First-principles data

crystal, symmetry, case, method, remark, top zone-centre optical mode [cm-1], expt.
Cu₂CaCl₄, No. 111, -, PBEsol, without LO-TO splitting, 274, -
Cs2CaCd2Se4, C2/m, -2% biaxial strain in the (010) plane, PBEsol, without LO-TO splitting, 214, -
BaCaZnAu₂, No. 119, -, PBEsol, without LO-TO splitting, 206, -
rock salt cadmium oxide, -, [001] axis strained uniaxially by -0.8%, PBEsol, without LO-TO splitting, 276, "unstrained CdO (rocksalt, Fm-3m): highest zone-centre phonon = 262 cm⁻¹ (infrared measurements)"
SrMgCu, No. 129, -, PET-OMAD-S (machine-learned potential), without LO-TO splitting, 251, -
tungsten diarsenide, No. 12, (001)-plane biaxial strain: +0.5%, CHGNet 0.3.0 (machine-learned potential), without LO-TO splitting, 192, -
RbLaO2, R-3m, -, PBEsol, without LO-TO splitting, 412, -
β-strontium bromide, -, -, r2SCAN+D3(BJ), without LO-TO splitting, 119, -